DFT results

Calculations on ReCo (space group Pmma) with PBE yield an average volume per atom of 12.5 A^3/atom. With r2SCAN+rVV10, we obtain for KZn4P3 (space group R-3m) an average volume per atom of 19.6 A^3/atom. As measured, it has a volume of 20.19 Å³/atom (200 K, diffraction). Calculations on CsBiCoO4 (space group P63) with r2SCAN+U yield a formation energy from the elements of -1.19 eV per atom. Calculations on LuYNi2Sn (space group Pmmn) with r2SCAN yield a modulus of rigidity (G) of 35 GPa and a modulus of elasticity of 94 GPa. With PBE, we obtain for AgLaO2 (space group R-3m) a ρ_calc of 5.86 g/cm³, an E_compound − E_competing phases of -22 meV atom⁻¹ and a cohesive energy Ec of 5.45 eV per atom. Calculations on NiMn2TeO6 (space group R3) (double counting: following, kelvin: 600) with PBEsol+DMFT at 600 K yield a relative DMFT spectral weight of the magnetic ions at the poorer gap edge (taken as 0 for no gap or a gap set by a wide band) of 0.0 %. Calculations on Nb2Pb15Se3 (space group P-6m2) with r2SCAN yield a formation energy from the elements of -0.25 eV per atom. Calculations on KNaF2 (space group Fd-3m) with HSE06 yield a calculated bandgap of 8.33 eV. Calculations on Mg3Au5 (space group Cmmm) with r2SCAN yield a total magnetic moment per atom of 0.00 μ_B/atom. With PBEsol, we obtain for LiMoN2 (space group R3m) a ρ_calc of 5.75 g/cm³ and a density of states at the Fermi level of 0.66 per eV per atom. Calculations on Ba2CaAl3Ge3 (space group P63/mmc) with r2SCAN yield a ρ_calc of 4.27 g/cm³, a cohesive energy Ec of 3.73 eV per atom and a density of states at the Fermi level of 0.44 per eV per atom. Calculations on SiS2 (space group Fdd2) with PBE yield a formation energy from the elements of -0.65 eV per atom. Experiment gives SiS2 (Ibam) a formation enthalpy of -250.6 kJ/mol (298 K). With r2SCAN, we obtain for Ti2Ir2Al (space group I4/mmm) a formation energy from the elements of -0.93 eV per atom. Calculations on VO (space group C2/m) with r2SCAN+U yield an average volume per atom of 10.6 A^3/atom. Measurements on VO (Fm-3m) find a volume of 8.74 Å³/atom (diffraction). With r2SCAN, we obtain for Ti2Cu2In (space group P4/mbm) an average volume per atom of 15.6 A^3/atom. With r2SCAN, we obtain for CsYTa2O7 (space group P4/mmm) a total magnetic moment per atom of 0.00 μ_B/atom. With r2SCAN, we obtain for Li3Mo3O8 (space group R3m) a ρ_calc of 4.93 g/cm³, an E_compound − E_competing phases of 36 meV atom⁻¹ and a cohesive energy Ec of 5.35 eV per atom. Calculations on Li2CoCrS4 (space group C2/m) with r2SCAN yield an average volume per atom of 15.0 A^3/atom. Calculations on CrO2F2 (space group Fdd2) with r2SCAN+rVV10 yield a ρ_calc of 2.58 g/cm³, an E_compound − E_competing phases of 136 meV atom⁻¹ and a cohesive energy Ec of 4.24 eV per atom. With r2SCAN+rVV10, we obtain for RaBa2Br6 (space group P-62m) a formation energy from the elements of -2.53 eV per atom. With HSE06, we obtain for CsBe2GeAs3 (space group Ama2) a calculated bandgap of 0.18 eV. With r2SCAN, we obtain for Cs2ScTaTe6 (space group Fm-3m) a total magnetic moment per atom of 0.00 μ_B/atom. Calculations on Al2Te3 (space group Cc) with HSE06 yield a formation energy from the elements of -0.57 eV per atom. Experimentally, Al2Te3 (phase not stated) has a formation enthalpy of -78 kcal/mol, or -0.676 eV/atom (298 K, combustion microbomb calorimetry). With r2SCAN, we obtain for Sc2Mn3Be (space group Pmma) an average volume per atom of 15.9 A^3/atom. Calculations on Cs2K3AgAs2 (space group P6_3/mmc) with r2SCAN+rVV10 yield a total magnetic moment per atom of 0.00 μ_B/atom. Calculations on VMnB4 (space group P6mm) with r2SCAN yield a ρ_calc of 5.27 g/cm³, an E_compound − E_competing phases of 33 meV atom⁻¹, a cohesive energy Ec of 5.98 eV per atom and a density of states at the Fermi level of 0.19 per eV per atom. With r2SCAN, we obtain for LiAlGeO4 (space group I-4) an average volume per atom of 12.1 A^3/atom. Experiment gives LiAlGeO4 (R-3) a volume of 11.98 Å³/atom (diffraction). With r2SCAN, we obtain for KMn3O6 (space group C2/m) (remark: the magnetic order is undecided) a total magnetic moment per atom of 0.00 μ_B/atom. With PBE, we obtain for Y3Ni4B4C3 (space group I4/mmm) a formation energy from the elements of -0.53 eV per atom. Calculations on Zr2TiNb6Cu (space group R-3m) with r2SCAN yield an average volume per atom of 18.3 A^3/atom. With r2SCAN, we obtain for Sr2LaVO6 (space group Cmc2_1) a modulus of rigidity (G) of 35 GPa and a modulus of elasticity of 91 GPa. Calculations on antifluorite Rb2Te with PBE yield a ρ_calc of 3.11 g/cm³, an E_compound − E_competing phases of -163 meV atom⁻¹ and a cohesive energy Ec of 2.33 eV per atom. As measured, Rb2Te (phase not stated) has a density of 3.62 g/cm³ (pycnometric).